Task: estimate the r2SCAN result for In3 N6 Sc2 Y1 [Cm] (remark: doubtful).
Answer: reciprocal of the direction-averaged inverse hole effective mass 0.695 m_0

Q: What does LDA give for Ge1 Mg1 N2 [P3m1]?
A: The electron effective mass m* is 0.15 m_0.

Task: estimate the r2SCAN result for monoclinic AlNbO4 [C2/m] (biaxial ε∥ = +4.5%, (100) plane) (remark: doubtful).
Answer: electron effective mass m* 1.38 m_0

Task: estimate the r2SCAN result for calcite-type AlBO3.
Answer: theoretical band-gap energy 6.76 eV

Q: What does PBEsol give for a nanosheet of Bi1 Sb1 Se3 (in-plane εxx = εyy = +2.4%) (remark: without LO-TO splitting)?
A: The top zone-centre optical mode is 187 cm⁻¹.

Task: estimate the TPSS result for Hf1 N2 Ti1 [P-6m2] (lattice fixed to that of HfZrN2).
Answer: electronic DOS in a window of about ±0.2 eV centered on the Fermi energy 0.328 states/eV per atom

Q: What does vdW-DF-cx give for Ca1 O7 Sr2 Zr2 [I4mm] (lattice fixed to that of Sr2CaTi2O7)?
A: The electron effective mass m* is 0.47 m_0.

Q: What does EAM (force field) give for Co3 Fe2 Ni3 [P4mm] (biaxial ε∥ = +4.5%, (110) plane)?
A: The strain energy per atom is 38.13 meV/atom and the half-trace of the in-plane stress tensor (compression negative) is 11.10 GPa.

Q: What does HSE06 give for Ge2 Sb1 Sc1 Te5 [P3m1] (biaxial ε∥ = -2%, (0001) plane)?
A: The theoretical direct gap Eg,dir is 0.643 eV.

Task: estimate the PET-OMAD-S (machine-learned potential) result for Si2N2O [Cmc21] (at 16 GPa).
Answer: mean atomic volume 10.3 A^3/atom
As measured, Si2N2O (Cmc21) at ambient pressure has a volume of 11.70 Å³/atom (diffraction).

Q: What does PBE give for Ga2Se3 [R-3c] (at 2 GPa)?
A: The mean atomic volume is 22.2 A^3/atom.
Experimentally, Ga2Se3 (Cc) at ambient pressure has a volume of 24.56 Å³/atom (diffraction).

Q: What does PBE+D3(BJ) give for Mg3ZnO4 [Pm-3m] (+2.4% shear strain between [001] and [110])?
A: The strain energy per atom is 2.100 meV/atom and the shear stress τ is 3.072 GPa.